PtAg4 in Im-3m by PET-OMat-S (machine-learned potential) → C11 64.26 GPa, C12 69.50 GPa, C44 46.25 GPa
BaCa2As2 in Cmc21 by PBEsol → formation energy per atom -1.1 eV per atom
Mg4CBr4 in I4/mmm by PBE+D3 → cell volume per atom 20 A^3/atom
NaCuCl2 in R-3m, in the NaCuBr2 lattice by PBEsol → conduction-band effective mass 0.34 m_e
BiSbSeTe2 in Cm, under uniaxial strain of -2.4% in the [100] direction, other dimensions fixed by PBE+D3(BJ) → strain energy Es 2.901 meV/atom, tension-positive uniaxial stress -1.324 GPa
β-V2H in C2/m, biaxial ε∥ = -1.5%, (001) plane by PBE → length of lattice vector a 4.376 Å, b-axis lattice constant 2.912 Å, c 4.534 Å, ρ_calc 5.961 g/cm³, mean nearest-neighbour (NN) spacing 1.799 Å, shortest H–X distance (X in the first shell) 1.799 Å [experimental value: V2H (C2/m): a = 4.457, b = 3.002, c = 4.476 Å (powder, 300 K, on the paper's own axes)]
epsilon-FeSi by LAK → shear modulus (VRH average) 168.8 GPa, isotropic Young's modulus in the Voigt–Reuss–Hill (VRH) scheme 411.2 GPa, C11 450.3 GPa, C12 138.8 GPa, C44 178.2 GPa [experimental value: shear modulus 116.5 GPa (ultrasonic interferometry with synchrotron X-rays), Young's modulus 312 GPa (polycrystal, 273 K, flexural resonance), C11 346.3 GPa (single crystal, 6.5 K, ultrasonic pulse-echo), C12 112.9 GPa (single crystal, 292.8 K, ultrasonic pulse-echo), C44 139.2 GPa (single crystal, 6.5 K, ultrasonic pulse-echo)]
Pb2TiRuO6 in I4/m by PBE → formation energy per atom -1.6 eV per atom
InBiSe in P3m1 by PBEsol → formation energy per atom -0.1 eV per atom
layered LiCoO2 in R-3m, biaxial ε∥ = -1.5%, (11-20) plane by PBEsol → c 13.59 Å, ρ_calc 5.265 g/cm³, mean nearest-neighbour (NN) spacing 1.929 Å, shortest Co–X distance (X in the first shell) 1.893 Å, distance from cobalt to the furthest atom in its first coordination sphere 1.906 Å, strain component in the direction normal to (11-20) 0.795 % [experimental value: unstrained LiCoO2 (HT-LCO, layered, R-3m): a = 2.816, c = 14.08 Å; unstrained LiCoO2 (α-NaFeO2 type, R-3m): density 5.1 g/cm³ (theoretical (X-ray) density)]
In6PAs5 in P3m1, -2.4% biaxial strain in the (0001) plane by GFN1-xTB (tight binding) (remark: without LO-TO splitting) → highest Γ-point phonon frequency 345 cm^-1
NaBiO3 in R3c, starting from the monoclinic Cc structure by SevenNet-0 (machine-learned potential) → formation energy per atom -1.1 eV per atom